Simulation summary

Compound	Space group	System	Theory	Remark	Volume [Å³/atom]	observed
Cd₃F₂Br₂Cl₂	Fmmm, No. 69	-	revPBE+D3	-	29.8	-
Ba₂FeNbO₆ (BFN)	P4/mmm, No. 123	P4/mmm starting geometry	MACE-MPA-0 (machine-learned potential)	not the ground state	14.0	-
rock-salt zirconium mononitride	Fm-3m, No. 225	-	r²SCAN+rVV10	-	12.0	volume = 11.99 Å³/atom (diffraction)
ordered In₀.₅Ga₀.₅AlO₃	Cm, No. 8	-	SevenNet-0 (machine-learned potential)	-	11.0	-
Zn7HgS8	P3m1	-	LDA	-	19.6	-
ordered GaSe₀.₇₅S₀.₂₅	P3m1, No. 156	biaxially strained by -1.2% in the (0001) plane	PBE+D3(BJ)	-	23.3	-
NbVO5	Cc	+3% uniaxial strain along [001]	PBE	-	11.9	-
Cu	Fm-3m	-	LDA	-	10.9	volume = 11.79 Å³/atom (293 K, diffraction)
SnCaHf2O6	Amm2	-	SevenNet-0+D3(BJ) (machine-learned potential)	-	14.0	-
ordered Mg₀.₅Zn₀.₅O	R-3m, No. 166	-1.5% [11-20] uniaxial strain	PBEsol	-	9.5	-
Cs₂Co₄Zn₂O₇	P4₂/mnm, No. 136	-	PBE+U	-	14.5	-
wurtzite cadmium(II) selenide	-	-	PBE+D3(BJ)	-	28.6	volume = 28.05 Å³/atom (diffraction)